hexagonal Mg5ZnO6 (P-6m2) (+1% biaxial strain in the (11-20) plane) was studied in GGA-PBEsol, where its lowest zone-center optical phonon frequency (negative if imaginary) equals 113.8 1/cm, its directionally averaged lattice thermal conductivity κ_L at 300 K equals 26.00 W/(m·K), its lattice thermal conductivity perpendicular to the c axis at 300 K equals 25.95 W/(m·K), its lattice thermal conductivity κ_L along c at 300 K equals 26.12 W/(m·K) and its average κ_L at 300 K (isotopically pure) equals 26.99 W/(m·K).

Within GGA-PBEsol, orthorhombic ordered GaP0.5As0.25Sb0.25 (Pmm2) (on the lattice of Al4P2AsSb) is found to have a mean nearest-neighbour distance of 2.434 Å and a mean distance d_avg of the 4 nearest atoms from the Ga site of 2.467 Å.

Within HSE, Ca3MgCu2 (P4/mmm) (+0.5% biaxial strain in the (100) plane) is found to have a lowest zone-center optical phonon frequency (negative if imaginary) of 65.87 1/cm.

Within RS-DDH, trigonal MgTlAsCl6 (P312) is found to have a calculated minimum vertical band gap of 5.133 eV.

Within SCAN, orthorhombic MgIr3 (Imm2) is found to have a cell volume per atom of 13.8 A^3/atom.

Within GGA-PBEsol, orthorhombic ordered In1.5Ga0.5NAs (Cmm2) is found to have a cell volume per atom of 19.8 A^3/atom.

Within r²SCAN, triclinic CrGeF6 (P-1) (on the lattice of CuGeF6) is found to have a lowest zone-center optical phonon frequency (negative if imaginary) of 125.8 1/cm.

Within MS2, C54-titanium disilicide (-1% biaxial strain in the (010) plane) is found to have a calculated electronic band gap of 0.00 eV. Experiment gives unstrained TiSi2 (face-centred orthorhombic, Fddd) a band gap of 0 eV (a metal, no gap).

Within PET-OMat-S (machine-learned potential), CoCN2 (R-3m) is found to have a cell volume per atom of 9.1 A^3/atom. Measurements on CoCN2 (P63/mmc) find a volume of 10.49 Å³/atom (293 K, diffraction).

Within GGA-PBEsol, tetragonal KLiZnTe2 (I-4m2) is found to have a n_avg (long-wavelength limit, mean over directions) of 2.529.

tetragonal ordered CdS0.4Se0.4Te0.2 (I-4m2) was studied in GGA-PBEsol, where its B_0 equals 53 GPa.

CaCuF6 (R-3) (+1.6% biaxial strain in the (0001) plane) was studied in MS1, where its calculated electronic band gap equals 0.00 eV.

tetragonal Mn2FeSi (P4/mmm) was studied in GGA-PBEsol, where its B_0 equals 257 GPa.

Within GGA-PBEsol, orthorhombic K2Li2TiSe4 (C222) is found to have a direction-averaged hole mass m_h (harmonic mean) of 0.801 m₀, a modulus of rigidity (Hill average) of 8.45 GPa, an aggregate Young's modulus Y (VRH) of 21.90 GPa, an isotropic Poisson ratio (VRH) of 0.295 and a longitudinal acoustic velocity (polycrystalline average) of 3.013 km/s.

Within GGA-PBEsol, tetragonal tungsten(VI) oxide (P4/ncc) (-2% biaxial strain in the (001) plane) is found to have a cell volume per atom of 13.1 A^3/atom. As measured, unstrained WO3 (P4/ncc) has a volume of 13.74 Å³/atom (diffraction).

Within MACE-MPA-0 (machine-learned potential), tetragonal ScZrBi (P4/nmm) (remark: without LO-TO splitting) is found to have a highest Γ-point phonon frequency of 200 1/cm.

Within r²SCAN, tetragonal MgCu2GeO4 (I-4) is found to have a lowest zone-center optical phonon frequency (negative if imaginary) of -86.80 1/cm.

Sc2NiAl (P4/mmm) (on the lattice of Sc2NiIn) was studied in HSE, where its lowest zone-center optical phonon frequency (negative if imaginary) equals 123.0 1/cm.

trigonal lutetium oxysulfide (P-3m1) (on the lattice of Sc2O2S) was studied in r²SCAN, where its mean nearest-neighbour distance equals 2.232 Å and its mean distance d_avg of the 4 nearest atoms from the Lu site equals 2.141 Å.

Within GLLB-SC, GaAl2N3 (P63mc) (+1% biaxial strain in the (0001) plane) is found to have a calculated minimum vertical band gap of 4.963 eV. In the lab, GaAl2N3 (alloy, P63mc) shows a band gap of 4.87 eV (film, optical transmittance and reflectance).

Ge3Si5 (I-42m) was studied in GFN1-xTB (tight binding), where its cell volume per atom equals 22.8 A^3/atom.

orthorhombic ordered Mg0.5Zn0.5ZrRh (Imma) was studied in MACE-MPA-0 (machine-learned potential), where its cell volume per atom equals 17.3 A^3/atom.

orthorhombic Al3PAs2 (Imm2) was studied in rSCAN (remark: doubtful: it includes the strain energy of another functional's geometry), where its formation enthalpy equals -0.69 eV/atom.

ZrRuFeSi (Imm2) was studied in r²SCAN, where its cell volume per atom equals 13.9 A^3/atom.